Simulation summary

At the GW (G₀W₀@PBE) level, cubic perovskite potassium tantalate (-2.4% (001) biaxial strain) shows a theoretical bandgap energy of 3.49 eV. Experimentally, unstrained KTaO3 (Pm-3m) has a band gap of 3.5 eV (powder, diffuse reflectance).
At the r2SCAN level, alpha-GeTe in R3m (at 3 GPa) shows a theoretical bandgap energy of 0.37 eV. In experiments on GeTe (R3m) at ambient pressure, the optical gap is 0.8 eV (crystalline, approximate absorption edge, probably Burstein-shifted above the true gap).
According to GW (G₀W₀@LDA), B1 barium sulfide has a theoretical bandgap energy of 3.61 eV. Experiment gives it a band gap of 4.0 eV.
According to r2SCANh, half-Heusler LiCdAs in F-43m has a theoretical bandgap energy of 0.96 eV.
At the GLLB-SC level, cubic ordered PbSe$_{0.75}$S$_{0.25}$ in Pm$\bar{3}$m, #221 shows a theoretical bandgap energy of 0.63 eV.
According to WC, niobium (P = 12 GPa) has a theoretical bandgap energy of 0.00 eV. Experimentally, Nb (Im-3m) at ambient pressure has a band gap of 0 eV (a metal, no gap).
According to PBEsol, cubic CSc$_{3}$Sn in Pm$\bar{3}$m, #221 has a theoretical bandgap energy of 0.00 eV.
According to WC, D022 Ga$_{3}$Ta (constrained to the TaAl$_{3}$ lattice) has a theoretical bandgap energy of 0.00 eV.
At the GW (G₀W₀@PBE) level, tetragonal BGaP$_{2}$ in P$\bar{4}$m2, #115 (P = 4.5 GPa) shows a theoretical bandgap energy of 1.00 eV.
At the PBE level, magnesium oxide shows a theoretical bandgap energy of 4.48 eV. In experiments on it, the band gap is 8.0 eV (rock-salt, approximate value).
At the PBEsol level, vacancy-ordered double perovskite cesium tellurium iodide (+0.8% (001) biaxial strain) shows a theoretical bandgap energy of 1.13 eV. When unstrained Cs2TeI6 (Fm-3m) is measured, the optical gap is 1.5 eV (powder, 300 K, UV-visible absorption onset).
At the PBEsol level, tetragonal C$_{2}$GaSc$_{2}$ in I4/mmm, #139 shows a theoretical bandgap energy of 0.00 eV.
According to GW (G₀W₀@PBEsol), cubic cadmium sulfide in F$\bar{4}$3m, #216 has a theoretical bandgap energy of 1.90 eV. In experiments on CdS (F-43m), the band gap is 2.4 eV (sphalerite).
At the HSE06@PBE level, lithium fluoride shows a theoretical bandgap energy of 11.44 eV. Experiment gives it a band gap of 13.7 eV (single crystal, direct).
According to PBE0@PBE, orthorhombic disilicon dinitride oxide in Cmc2$_{1}$, #36 (uniaxially strained by +3% along [010]) has a theoretical bandgap energy of 7.18 eV.
At the MS2 level, SrMg2N2 in P-3m1 (on the lattice of CaMg2N2) shows a theoretical bandgap energy of 2.21 eV.
According to GW (G₀W₀@PBE), CuAu-ordered Ga$_{0.5}$Al$_{0.5}$N ((001) in-plane biaxial strain of +1%, no out-of-plane cell relaxation) has a theoretical bandgap energy of 4.13 eV.
At the HSE06@PBE level, zinc oxide (P = 7.5 GPa) shows a theoretical bandgap energy of 2.69 eV. Measurements on ZnO (P63mc) at ambient pressure find a band gap of 3.2 eV (300 K).
At the PBEsol level, CdI2-type palladium ditelluride (uniaxially strained by -3% along [11$\bar{2}$0]) shows a theoretical bandgap energy of 0.00 eV. In experiments on unstrained PdTe2 (C6, P-3m1), the band gap is 0 eV (a metal, no gap).
At the PBE0@PBE level, rock-salt sodium fluoride in Fm$\bar{3}$m, #225 shows a theoretical bandgap energy of 9.27 eV. In the lab, it shows a band gap of 12.0 eV (NaCl structure, approximate value).
At the PBEsol level, SnSi5 in I-4m2 (-1.5% biaxial strain in the (001) plane) shows a theoretical bandgap energy of 0.15 eV.
At the HSE06 level, rock-salt lanthanum phosphide shows a theoretical bandgap energy of 0.00 eV.
According to r2SCAN, orthorhombic iron diselenide in Pnnm, #58 (constrained to the FeTe$_{2}$ lattice) has a theoretical bandgap energy of 0.00 eV. Experiment gives unstrained FeSe2 (orthorhombic, Pnnm) a band gap of 1.0 eV.
According to LDA, tetragonal Al$_{2}$BP$_{3}$ in I$\bar{4}$m2, #119 (+1% uniaxial deformation along [100], cell otherwise fixed) has a theoretical bandgap energy of 0.69 eV.